First-principles data

[GGA-PBEsol] gallium(III) antimonide [Cmcm]: volume = 22.8 Å³/atom
[r²SCAN] Sc4GeTe3 [Pm-3m]: volume = 24.4 Å³/atom
[GGA-PBEsol] magnesium germanium nitride [R-3m]: volume = 13.7 Å³/atom
[r²SCAN] Ag3PO4 [P-43n]: volume = 13.6 Å³/atom [lab value: volume = 13.68 Å³/atom (diffraction)]
[SevenNet-0 (machine-learned potential)] Sc3AsSeS [Imm2], biaxial ε_∥ = -1.5%, (001) plane: volume = 19.5 Å³/atom
[SevenNet-0 (machine-learned potential)] Ti3Sn [Pm-3m]: volume = 18.1 Å³/atom
[GGA-PBEsol] TaNb10 [C2/m]: volume = 17.5 Å³/atom
[LDA] MgPb3Sn2Se6 [P3m1], -1% [11-20] uniaxial strain: volume = 25.4 Å³/atom
[LDA] TiMnAs [P-62m], 120° spin structure: volume = 13.2 Å³/atom
[r²SCAN] ordered Zr0.75Ti0.25Se [Fdd2], biaxial ε_∥ = -1.6%, (100) plane: volume = 19.1 Å³/atom
[r²SCAN] Ca2LaAg2Ga7 [R-3m]: volume = 20.0 Å³/atom
[MACE-MPA-0 (machine-learned potential)] Ti4C2AsSe [P-6m2]: volume = 13.3 Å³/atom
[SevenNet-0 (machine-learned potential)] TmMn2Ge2 [I4/mmm], biaxial ε_∥ = -3%, (110) plane: volume = 16.1 Å³/atom
[r²SCAN] Zr7Rh6 [R-3m]: volume = 18.0 Å³/atom
[SevenNet-0 (machine-learned potential)] MgLiCuSiSTe3 [P1]: volume = 26.6 Å³/atom
[r²SCAN] AuVS2 [R-3m], at 20 GPa: volume = 14.6 Å³/atom [lab value: AuVS2 (P63/mmc) at ambient pressure: volume = 16.49 Å³/atom (diffraction)]
[PET-MAD-S 1.6 (machine-learned potential)] Mo4W5 [C2/m]: volume = 15.9 Å³/atom
[r²SCAN] scrutinyite-type tin(IV) oxide, -1.2% [001] uniaxial strain: volume = 11.9 Å³/atom [lab value: unstrained SnO2 (P42/mnm): volume = 11.97 Å³/atom (diffraction)]
[GGA-PBEsol] BeTiIrAl [F-43m]: volume = 13.2 Å³/atom
[GGA-PBEsol] ordered MnSe0.5Te0.5 [Pmmn], biaxial ε_∥ = +3%, (001) plane (remark: not the ground state): volume = 20.5 Å³/atom
[PET-MAD-S 1.6 (machine-learned potential)] Cr3B4 [Immm], -1.6% uniaxial strain along [001]: volume = 7.7 Å³/atom [lab value: unstrained Cr3B4 (Immm): volume = 8.20 Å³/atom (diffraction)]
[r2SCAN+D3(BJ)-ATM] C2N2O6S2 [C2/c]: volume = 12.9 Å³/atom
[r²SCAN] BaSn2Te3 [P-3m1], +1.2% [0001] uniaxial strain: volume = 36.4 Å³/atom
[r²SCAN] Ba4HfSn2RuO12 [R-3m]: volume = 14.9 Å³/atom